Computed values

Compound	Symmetry	Theory	Result	expt.
intermetallic Zr3Zn2Al4	C2/m	r2SCAN	400–700 nm absorption cross section per volume of a sphere in water in the small-particle limit 12 μm²/μm³; 700–1350 nm absorption cross section per volume of a sphere in water in the small-particle limit 5.7 μm²/μm³	-
C22H22CoN4O6	P-1	r2SCAN+rVV10	net spin moment 0.05 μ_B/atom	-
Na2Pb2C3O9	Amm2	r2SCAN	per-atom electron population of the occupied Pb(6s) states 1.9; VBM-referenced center of mass of the occupied Pb 6s partial DOS -5.26 eV; per-atom electron population of the occupied Pb(6p) states 0.9; VBM-referenced center of mass of the occupied Pb 6p partial DOS -3.92 eV; per-atom electron population of the occupied C(2p) states 1.4; VBM-referenced center of mass of the occupied C 2p partial DOS -6.14 eV	-
intermetallic CaZn5Al7	Imm2	r2SCAN	C44 16.2 GPa; C55 18.2 GPa; C66 20.3 GPa	-
intermetallic LaMg2Sn2	P4/mmm	r2SCAN	DOS at the Fermi level 0.38 per eV per atom	-
intermetallic Co4Ni3	P63/m	r2SCAN	per-atom electron population of the occupied Co(3d) states 7.8; cobalt 3d band centre (filled states only, Fermi level at zero) -2.87 eV; per-atom electron population of the occupied Ni(3d) states 8.8; nickel 3d band centre (filled states only, Fermi level at zero) -2.52 eV	-
ZnMo8O10	I41	r2SCAN+U	conduction-band density-of-states effective mass 13 m_0; Nc at 300 K 1.1e+21 per cm³; splitting between the lowest CB and the next like-spin CB 0.00 eV; mh 1.0 m_0; density of states effective mass of holes 3.9 m_0; valence-band effective DOS at 300 K 1.9e+20 per cm³	-
Sr2Bi2O2S3	C2/m	r2SCAN	C11 77.6 GPa; C12 35.5 GPa; C13 31.3 GPa; C22 112 GPa; C23 25.7 GPa; C33 83.7 GPa	-
AgIBr4	C2/c	r2SCAN+rVV10	formation enthalpy -0.16 eV atom⁻¹	-
PrYbSe3 (praseodymium ytterbium selenide)	Cmcm	r2SCAN+rVV10	V/N 26.4 Å³/atom	volume = 25.86 Å³/atom (diffraction)
intermetallic Nb2MoRh	P4/mmm	r2SCAN	imaginary part of the interband dielectric function at 3 eV 21; imaginary part of the interband dielectric function at 5 eV 15	-
intermetallic Nb11Co4Ir9	Cmmm	r2SCAN	computed band gap 0.00 eV	-